DFT results

We ran PBEsol on Sr4Te3 (R-3m) (at 1.5 GPa) (remark: without LO-TO splitting) and found that its highest-frequency Γ mode without LO–TO splitting is 157 cm-1.
When Nb₄Mo₃Pt (#47) is calculated with MACE-MPA-0 (machine-learned potential) (remark: without LO-TO splitting), the highest-frequency Γ mode without LO–TO splitting is 239 cm-1.
When LiO₈ (#8) is calculated with PBEsol (remark: doubtful: the cells may differ in a second way, such as a distortion that only some of them made, so their differences needn't come from the stated change; without LO-TO splitting), the highest-frequency Γ mode without LO–TO splitting is 1511 cm-1.
We ran PET-OMat-S+D3(BJ) (machine-learned potential) on gamma-InSe (R3m) (remark: without LO-TO splitting) and found that its highest-frequency Γ mode without LO–TO splitting is 221 cm-1. Experiment gives InSe (R3m) a highest zone-centre phonon of 227 cm⁻¹ (gamma (layered), Raman).
We ran rVV10 on Sn₄S₂Se₅Te (#156) (remark: without LO-TO splitting) and found that its highest-frequency Γ mode without LO–TO splitting is 278 cm-1.
When Mg2Si (Fm-3m) (-1% biaxial strain in the (111) plane) is calculated with r2SCAN (remark: without LO-TO splitting), the highest-frequency Γ mode without LO–TO splitting is 300 cm-1. In experiments on unstrained Mg2Si (Fm-3m), the highest zone-centre phonon is 267 cm⁻¹ (at 300 K).
When BeZn₄SeTe₄ (#44) is calculated with PBEsol (remark: without LO-TO splitting), the highest-frequency Γ mode without LO–TO splitting is 467 cm-1.
When InAlPAs (Pmm2) (+1.5% uniaxial strain along [001], other dimensions held) is calculated with PBEsol (remark: without LO-TO splitting), the highest-frequency Γ mode without LO–TO splitting is 401 cm-1.
When In₂Al₂PAs₃ (#160) is calculated with PBEsol (remark: without LO-TO splitting), the highest-frequency Γ mode without LO–TO splitting is 364 cm-1.
When MgNi₂Ga (#123) (lattice fixed to that of MgPt₂Ga) is calculated with PET-OMat-S (machine-learned potential) (remark: without LO-TO splitting), the highest-frequency Γ mode without LO–TO splitting is 257 cm-1.
We ran HSE06 on ScMnNiPt (#216) (remark: without LO-TO splitting) and found that its highest-frequency Γ mode without LO–TO splitting is 255 cm-1.
We ran PBEsol on TaNO (#12) (remark: without LO-TO splitting) and found that its highest-frequency Γ mode without LO–TO splitting is 949 cm-1. In the lab, TaNO (P21/c) shows a highest zone-centre phonon of 835 cm⁻¹ (powder, Raman at ambient conditions).
When WCu₂Ni (#139) is calculated with r2SCAN (remark: without LO-TO splitting), the highest-frequency Γ mode without LO–TO splitting is 265 cm-1.
When HfTiHg (#129) is calculated with r2SCAN (remark: without LO-TO splitting), the highest-frequency Γ mode without LO–TO splitting is 244 cm-1.
When Zn₂Al₂Se₃Te₂ (#164) is calculated with HSE06+D3 (remark: without LO-TO splitting), the highest-frequency Γ mode without LO–TO splitting is 470 cm-1.
We ran MACE-MPA-0 (machine-learned potential) on V₃C₂ (#167) (remark: without LO-TO splitting) and found that its highest-frequency Γ mode without LO–TO splitting is 615 cm-1.